Calculated properties

compound & symmetry & system & theory & remark & result & lab value \\
\hline
amorphous phase of In-Ga-Zn-O with 3:1:1 cation stoichiometry & - & O atom (neighbours Ga at 1.85 Å (which has 3 O), Ga at 1.89 Å (4 O), In at 2.24 Å (4 O); 2.6 Å from the defect) at an O vacancy holding one H (charge 0; as H on metal; the missing O was bonded to 2 In, 1 Ga and 1 Zn; nearest metals In at 2.0 Å, In at 2.1 Å, In at 2.5 Å, Zn at 2.6 Å and Ga at 3.2 Å) & r²SCAN & not checked against measurements; a learned potential made the glass; this form is never the stable one in HSE06 & ¹⁷O isotropic hfcc -50.8 MHz; smallest-magnitude principal value of the ¹⁷O hyperfine tensor -41.7 MHz; intermediate-magnitude principal value of the ¹⁷O hyperfine tensor -42.4 MHz; ¹⁷O hyperfine principal value (largest in magnitude) -68.2 MHz & - \\
gas-phase reaction MgCpH → MgCp + H & - & - & ωB97M-V//PBE0-D3(BJ) & not checked against measurements & BDE at 298 K 309.3 kJ mol⁻¹; reaction Gibbs energy, Δ$_{r}$G, at T = 298 K and p = 1 bar 277 kJ mol⁻¹; reaction Gibbs energy, Δ$_{r}$G, at T = 500 K and p = 1 bar 254 kJ mol⁻¹; reaction Gibbs energy, Δ$_{r}$G, at T = 700 K and p = 1 bar 231 kJ mol⁻¹ & - \\
CH$_{3}$NCH* + O* → CH$_{3}$NC* + OH* on Cu(111) & - & - & harmonic transition-state theory on optB88-vdW//rev-vdW-DF2 & the same calculation in rev-vdW-DF2 missed its lab check on barriers & log10 k$_{fwd}$ (s⁻¹ per site, unit coverages) at 200 °C 8.3; log10 k$_{fwd}$ (s⁻¹ per site, unit coverages) at 300 °C 9.3; log10 k$_{fwd}$ (s⁻¹ per site, unit coverages) at 400 °C 10.0; log10 of the backward rate constant in site⁻¹ s⁻¹ at 300 °C and unit coverages 3.5 & - \\
nonpolar Pbcn phase of HfO$_{2}$ with 6.25% cation-site Y and 3.12% anion-site F substitution & - & stress-free, one quasi-random Hf30Y2O62F2 cell & GGA-PBEsol & not checked against measurements & relative energy (polar Pca2_1 phase = 0) 73.4 meV per formula unit & - \\
clean (0001) surface of ruthenium & - & reaction [C4H7O]* + Hf(NMe2)4 → NMe2* + [C4H7O]Hf(NMe2)3* (Hf(NMe2)4 = tetrakis(dimethylamido)hafnium) at a full inhibitor layer of butanal (bound by butanal → C4H7O* + ½ H2; 3.8 per nm²), less one molecule per cell,, 1.57 nm² cell, gas at 10 Pa & transition-state theory on r²SCAN+rVV10 & not checked against measurements; from a constrained structure, not a true saddle; the product can fall back, so it assumes a further step that takes 1 s; with estimated vibrations & log10 of the net turnover frequency in s⁻¹ at 150 °C, neglecting competing reactions 0.4; log10 of the net turnover frequency in s⁻¹ at 250 °C, neglecting competing reactions -1.8; log10 of the net turnover frequency in s⁻¹ at 350 °C, neglecting competing reactions -4.7 & - \\
amorphous In-Zn mixed oxide with a molar In-to-Zn ratio of 1:2 & - & metal with a share of the trapped electrons at an O vacancy (charge 0) & LAK on r²SCAN geometries & such values missed their lab check, which had only other elements; a learned potential made the glass; some sites may ionize in a larger cell; some sites aren't minima in HSE06; some sites include a lasting rearrangement of the glass & ¹¹⁵In C_Q magnitude (mean of the 3 sites with 5 O neighbors) 155 MHz & - \\
α-As2Te3 & C2/m & Cu on As's site, on the 4i site with 6 Te neighbours at a mean 2.87 Å & HSE & this charge state isn't settled & r$_{min}$(Cu–Te), charge state q = +2 2.51 angstrom; off-center distance of the Cu dopant, charge state +2 0.20 angstrom; r$_{min}$(Cu–Te), charge state q = -2 2.53 angstrom; off-center distance of the Cu dopant, charge state -2 0.69 angstrom & - \\
gas-phase dissociative electron attachment e⁻ + RuMeCl2 → RuCl2 + CH3⁻ & - & - & PBE0-D3(BJ)//ωB97X-D3(BJ) & not checked against measurements & thermochemical reaction threshold ΔE(0 K) 1.98 eV & - \\
the gas-phase dissociative electron attachment e⁻ + TaOF3 → TaOF2 + F⁻ & - & - & CCSD(T)//ωB97X-D3(BJ) & not checked against measurements & thermochemical reaction threshold ΔE(0 K) 3.18 eV & - \\
amorphous In-Zn mixed oxide with a molar In-to-Zn ratio of 1:3 & - & O atom (bonded to 1 In and 3 Zn; 3.20 Å from the defect) at an O vacancy (charge 0; the missing O was bonded to 2 In and 2 Zn; nearest metals Zn at 1.6 Å, Zn at 1.8 Å, In at 1.9 Å, In at 2.8 Å and Zn at 2.9 Å) & LAK on r²SCAN geometries & such values missed their lab check; a learned potential made the glass & oxygen-17 quadrupolar coupling C_Q -1.85 MHz & - \\
aqueous half-reaction [Fe(NH3)4(H2O)2]³⁺ + e⁻ ⇌ [Fe(NH3)4(H2O)2]²⁺ & - & - & PBE0-D3(BJ)/SMD//B3LYP-D4 with no outer waters and a literature proton hydration energy & the same calculation in ωB97M-V/SMD missed its lab check; the method's mean absolute error on like measurements is 0.38 V; a species may have a lower form & standard reduction potential vs. SHE 1.11 V & - \\
gaseous FeH2(CO)2 & - & name: dicarbonyldihydridoiron & CCSD(T)//ωB97X-D3(BJ) & not checked against measurements; spin-contaminated & EA_vert 1.37 eV & - \\
hexagonal LuPdIn & P$\bar{6}$2m, No. 189 & - & r²SCAN + SOC & not checked against measurements & aa component of the squared intraband plasma frequency, (ħω_p,aa)² 10.4 eV²; (ħω_p,c)² 28.6 eV² & - \\
gaseous BF(NH3) & - & name: amminefluoroboron & ωB97M-V without VV10//ωB97X-D3(BJ) & - & permanent electric dipole moment 2.29 D & - \\
clean (110) surface of tungsten & - & reaction Mo(PhEt)2 → C16H19Mo* + H* (by C-H scission; Mo(PhEt)2 = bis(ethylbenzene)molybdenum) at a full inhibitor layer of butanethiol (bound by BuSH → C4H9* + S* + ½ H2; 2.7 per nm²), less one molecule per cell,, 1.48 nm² cell, gas at 10 Pa & transition-state theory on optB88-vdW//r²SCAN+rVV10 & not checked against measurements; a structure isn't fully relaxed; assumes that the H is carried off; with estimated vibrations & log10 of the net turnover frequency in s⁻¹ at 150 °C, neglecting competing reactions 4.2; log10 of the net turnover frequency in s⁻¹ at 250 °C, neglecting competing reactions 4.1; log10 of the net turnover frequency in s⁻¹ at 350 °C, neglecting competing reactions 4.1 & - \\
clean RuAl(110) & - & surface Ru atom (bonded to 6 Al and 4 Ru, and to Cl of the adsorbate; level with the adsorbate-free surface's top heavy atom; one of 3 alike) beside reacted SnCl4 (split into Cl2Sn (on Ru) and 2 × Cl (on Al and Ru)), coverage 1.00 per nm² & r²SCAN ΔSCF on r²SCAN+rVV10 geometries & its lab check passed, but had no case like this; its calibration, in a metal, may not carry over; other products may be lower & BE(Ru 3d5/2) relative to the Fermi edge with single-line experimental calibration 278.64 eV & - \\
magnesium oxide & - & Pd incorporated on the Mg sublattice & HSE & - & PL FWHM (300 K, hole capture, initial charge -1) 0.78 eV & - \\
gaseous RuH(OSi(OSiH3)3)(chd)(CO)2 & - & chd: 1,3-cyclohexadiene & ωB97X-D3(BJ) & - & magnitude of the dipole moment 6.16 D & - \\
amorphous In2O3 & - & In atom (with a share of the trapped electrons; neighbours O at 2.10, 2.18, 2.19 and 2.25 Å; nearest metal In at 2.83 Å; 3.87 Å from the defect) at interstitial H (charge -1; as a hydroxyl; nearest metals In at 2.6 Å, In at 2.7 Å, In at 2.8 Å, In at 2.8 Å and In at 3.1 Å) & HSE06 on r²SCAN geometries & such values missed their lab check, which had only other elements; a learned potential made the glass; it may ionize in a larger cell; metals trap two of the electrons, and in HSE06 such forms are almost never as stable as charge +1; includes a lasting rearrangement of the glass & ¹¹⁵In nuclear quadrupole coupling constant (C_Q) -207 MHz; quadrupolar asymmetry parameter η$_{Q}$ 0.79 & - \\
Pt2Al & Pnma & - & optB88-vdW//rev-vdW-DF2 & - & ΔE$_{f}$ -0.87 eV atom⁻¹ & Pt2Al (Pmma): formation enthalpy = -0.9121 eV/atom (quoted from the de Boer 1988 and Pretorius 1991 compilations) \\
MoSi$_{2}$(10$\bar{1}$1) surface reaction CH$_{3}$C(CH$_{2}$)(CH$_{3}$)N* → CH$_{3}$C(CH)(CH$_{3}$)N* + H* (hexagonal crystal structure, Si-terminated slab) & - & - & optB88-vdW//rev-vdW-DF2 & not checked against measurements & ΔE$_{rxn}$ (species adsorbed separately) -0.23 eV & - \\
solid Ga(C8H14NO)Cl2 (C8H14NO has SMILES CC([O-])=CC(C)=NC(C)C) & - & molecular crystal, space group P21/c, 4 formula units per primitive cell & r²SCAN-D4//rev-vdW-DF2 & the same calculation in rev-vdW-DF2 missed its lab check on differences between like compounds & magnitude of the static lattice energy (vibrations neglected) 110.6 kJ mol⁻¹; Δ$_{sub}$H at 298 K (approximated by static Δ$_{sub}$E − 2RT) 105.6 kJ mol⁻¹; D4 vdW part of the vibrationless sublimation energy 58.5 kJ mol⁻¹ & - \\
amorphous In-Ga mixed oxide with a molar In-to-Ga ratio of 3:1 & - & O atom (bonded to 4 In; 2.67 Å from the defect) at an O vacancy holding one H (charge +1; as H on metal; the missing O was bonded to 4 In; nearest metals In at 2.0 Å, In at 2.4 Å, In at 2.5 Å, In at 2.6 Å and In at 3.2 Å) & r²SCAN & not checked against measurements; a learned potential made the glass; without the cell's charged background, about 0.2 eV higher per unit of positive charge; with the core hole its sign may differ & initial-state oxygen 1s core-electron binding energy minus its mean value in the film without defects -0.29 eV; O 1s BE shift (initial state only, same atom, defective minus pristine) -0.07 eV & - \\
the transition state of the gas-phase reaction Mo(MeCp)(CO)(NO) + SiH3OH → MoH(OSiH3)(MeCp)(CO)(NO) & - & singlet path; second reactant: a molecular model of a lone silanol, in its smallest model; surface modeled: silica & ωB97X-D3(BJ) & - & absolute value of the imaginary frequency 1342 1/cm; C···H separation in the additional bonding contact between the reactants 1.72 angstrom; order of the additional carbon-hydrogen bond between the two reacting species from Mayer analysis 0.22; Σq_Hirshfeld (atoms of reactant 1) 0.19 e & - \\